DFT results

When Ba3 Cd1 Te4 in I-43m, no. 217 is calculated with PBE, the average volume per atom is 37.0 Å3/atom.

When Cr1 Ru3 in P6_3/mmc, no. 194 is calculated with r2SCAN, the net magnetic moment μ is 0.20 μ_B/atom.

We ran mBJ on BaZrSe3 in P-1 and found that its calculated minimum direct gap minus fundamental gap with the modified Becke–Johnson potential is 0.03 eV.

When 3R-zirconium dichloride in R3m, no. 160 is calculated with diffusion Monte Carlo on cohesion (with LDA's fixed nodes), the E_coh (DMC) is 4.89 eV per atom.

When B1 H4 K1 O4 in I4cm, no. 108 is calculated with r2SCAN+rVV10, the E_form is -1.66 eV per atom.

We ran PBE0 on Ba1 C2 O6 Rb2 in R-3m, no. 166 and found that its net magnetic moment μ is 0.00 μ_B/atom.

When strontium metavanadate (SrV2O6) in Cmc2_1, no. 36 (spin polarization neglected) is calculated with r2SCAN+rVV10, the E_form is -2.83 eV per atom.

We ran r2SCAN on Bi1 Pb1 Ti2 in P-6m2, no. 187 and found that its E_form is -0.15 eV per atom.

We ran r2SCAN on Al1 Y2 in Pnma, no. 62 and found that its average volume per atom is 26.7 Å3/atom.

We ran rev-vdW-DF2 on Br2 O3 Si2 in P321, no. 150 and found that its calculated offset of the lowest direct gap above the band gap Eg in a free-standing single layer is 0.00 eV, its isolated-layer ionization energy IE (work function if metallic) is 7.46 eV, its vacuum-level shift from one side of a freestanding layer to the other is 0.00 eV, its calculated Eg(monolayer) − Eg(bulk) is 0.39 eV and its net magnetic moment per unit area of a freestanding monolayer is 0 μB per nm².

We ran PBE on Ba1 Pt1 in Cmcm, no. 63 and found that its average volume per atom is 30.1 Å3/atom. In the lab, Ba1 Pt1 (P63/mmc) shows a volume of 30.01 Å³/atom (293 K, diffraction).

We ran r2SCAN linear response on Cs1 Fe1 Mg1 Te3 in Cmcm, no. 63 and found that its magnon velocity from linear response is 47.8 km s⁻¹.

When barium squarate (BaC4O4) in I4/mcm, no. 140 is calculated with r2SCAN, the E_form is -1.27 eV per atom.

We ran r2SCAN on NiPtAl3 in P3m1 and found that its E_form is -0.85 eV per atom.

When LiBeAlF6 in P312 is calculated with r2SCANh, the E_form is -3.47 eV per atom.

When VRe3 in Pm-3n is calculated with r2SCAN, the bulk modulus K is 337 GPa.

We ran r2SCAN on Ge2 Li9 in P-1, no. 2 and found that its net magnetic moment μ is 0.00 μ_B/atom.

When Ba2Mo2O7Br2 in C2/m is calculated with HSE06, the net magnetic moment μ is 0.00 μ_B/atom.

When Mn2 Sb2 Zn1 in P4_2/nmc, no. 137 is calculated with r2SCAN+rVV10, the maximum local magnetic moment is 4.13 μ_B, the Js is 0.00 T and the energy change from FM to the most stable non-FM ordering is -300 meV per magnetic atom.

When As1 P1 Pt1 in P2_13, no. 198 is calculated with r2SCAN, the net magnetic moment μ is 0.00 μ_B/atom.

When LiCoAsO4 in C2 is calculated with r2SCAN+U (remark: the magnetic order is undecided), the maximum local magnetic moment is 2.60 μ_B, the Js is 0.13 T and the energy change from FM to the most stable non-FM ordering is -1 meV per magnetic atom.

We ran r2SCAN on RbCu2TaSe4 in Ama2 and found that its density is 5.45 g/cm^3 and its energy above the convex hull of competing phases is -13 meV/atom.

When Co4As9Te3 in R3 is calculated with PBE, the density is 6.85 g/cm^3, the cohesion energy is 3.55 eV per atom and the electronic density of states at the Fermi level N(EF) is 0.72 per eV per atom.

When Ti2CoB2 in Cmmm is calculated with r2SCAN, the net magnetic moment μ is 0.22 μ_B/atom.